Computed values

Calculations on MnInAgTe₂ (I-4m2) with DFT (LDA) yield a largest spin moment on one atom of 3.902 μB. With hybrid DFT (HSE06), we obtain for NaRhF6 (R-3) a largest spin moment on one atom of 1.364 μB. With DFT (r2SCAN), we obtain for Ag2FeSiS4 (Pc) (spins parallel) a largest spin moment on one atom of 3.320 μB. With rSCAN, we obtain for InCuRbF₆ (P312) a largest spin moment on one atom of 0.785 μB. With r²SCAN0, we obtain for C₆H₁₈Cr₂N₁₂ (R-3) (+1.6% strain applied along the [1-100] axis) a largest spin moment on one atom of 2.741 μB. With ωB97X, we obtain for MnSrSO₆ (P312) a largest spin moment on one atom of 2.858 μB. Calculations on U₄Te₃O₄ (I4/mmm) (uniaxial [001] strain of +4.5%, laterally clamped) with hybrid DFT (HSE06) yield a largest spin moment on one atom of 1.983 μB. Calculations on CoSr₂B₂O₆ (C2/m) with TPSS yield a largest spin moment on one atom of 2.644 μB. Calculations on VFeSc₂O₆ (R3) (under biaxial strain of -2.4% in the (0001) plane) with DFT (r2SCAN) yield a largest spin moment on one atom of 3.915 μB. With DFT (r2SCAN), we obtain for Pt₂VS₆ (R-3) (AFM, alternating (10-10) planes) a largest spin moment on one atom of 1.183 μB. With DFT (r2SCAN), we obtain for K2NiF4-type NiLa₂O₄ a largest spin moment on one atom of 1.533 μB. Experiment gives NiLa2O4 (phase not stated) an ordered moment of 1.68 μB (for Ni, neutron diffraction). With vdW-DF-C09, we obtain for MnPt3O8 (R-3m) a largest spin moment on one atom of 2.765 μB. With OFR2, we obtain for Cs2ReF6 (P-3m1) a largest spin moment on one atom of 2.498 μB. With PBEsol+SOC, we obtain for MnCuKCl₆ (P312) a largest spin moment on one atom of 3.636 μB and a largest orbital moment on one atom, in size of 0.052 μB. With DFT (r2SCAN), we obtain for SnCr₂NiO₆ (R3) ((11-20)-plane biaxial strain: +1.5%, cell clamped out of plane) a largest spin moment on one atom of 2.920 μB, an energy relative to the unstrained cell of 6.262 meV/atom and a mean in-plane stress, positive in tension of 6.714 GPa. Calculations on Na2IrF6 (P-31m) with r²SCAN+rVV10 yield a largest spin moment on one atom of 0.600 μB. Calculations on ZnCo₄ (I4/m) (parallel spins) with PBEsol+SOC yield a largest spin moment on one atom of 1.499 μB and a largest orbital moment on one atom, in size of 0.074 μB. With optB88-vdW, we obtain for Co2P2O7 (P21/c) a largest spin moment on one atom of 2.613 μB. Calculations on Fe₅TiLi₆O₁₂ (C2) with DFT (r2SCAN) yield a largest spin moment on one atom of 4.090 μB. Calculations on Chevrel-phase NpMo6Se8 (R-3) (+1.5% biaxial strain in the (0001) plane, other dimensions held) with hybrid DFT (HSE06) yield a largest spin moment on one atom of 3.387 μB. With PBEsol+SOC, we obtain for CrSrO₂ (P4/mmm) a largest spin moment on one atom of 3.035 μB and a largest orbital moment on one atom, in size of 0.033 μB. With hybrid DFT (HSE06), we obtain for MnSrSb₂ (P4/nmm) a largest spin moment on one atom of 4.462 μB. As measured, MnSrSb2 (orthorhombic Pnma) has an ordered moment of 3.8 μB (for Mn, neutron diffraction). Calculations on VMgF₆ (P4/mmm) (P4/mmm ordered phase, 67% dissimilar pairs) with DFT (r2SCAN) yield a largest spin moment on one atom of 0.989 μB and an energy relative to the Fm-3m order of 27.42 meV/atom. With r²SCAN+rVV10, we obtain for Mn₂PbF₆ (P-31m) (at the lattice parameters of PbCo₂F₆) a largest spin moment on one atom of 4.591 μB. Calculations on C₈H₁₂Cl₄N₄O₂V₂ (P-1) with PBEsol+SOC yield a largest spin moment on one atom of 0.923 μB and a largest orbital moment on one atom, in size of 0.010 μB. Calculations on NdHI2 (R3m) with LDA (VWN) (remark: not the ground state) yield a largest spin moment on one atom of 3.117 μB. Calculations on monoclinic NbGdO₄ ((001)-plane biaxial strain: +3%, cell clamped out of plane) with DFT-PBEsol yield a largest spin moment on one atom of 6.892 μB, an energy relative to the unstrained cell of 18.98 meV/atom and a mean in-plane stress, positive in tension of 7.402 GPa. With r²SCAN+rVV10, we obtain for C₁₄H₂₄N₂NiO₁₅P₄ (C2/c) (under biaxial strain of -2% in the (001) plane) a largest spin moment on one atom of 1.685 μB. Calculations on TaTiCr₂N₄ (Cm) with vdW-DF-cx (remark: doubtful: the cells may differ in a second way, such as a distortion that only some of them made, so their differences needn't come from the stated change) yield a largest spin moment on one atom of 2.174 μB. With hybrid DFT (HSE06), we obtain for CoSb₂O₆ (P-31m) a largest spin moment on one atom of 2.762 μB. When CoSb2O6 (P42/mnm) is measured, the ordered moment is 3.3 μB (powder, for Co, neutron diffraction). With DFT (LDA), we obtain for SnAlMn (P4/nmm) (parallel spins) a largest spin moment on one atom of 1.532 μB. Calculations on Sn₃VS₃Se₅ (Pm) with hybrid DFT (HSE06) yield a largest spin moment on one atom of 1.196 μB.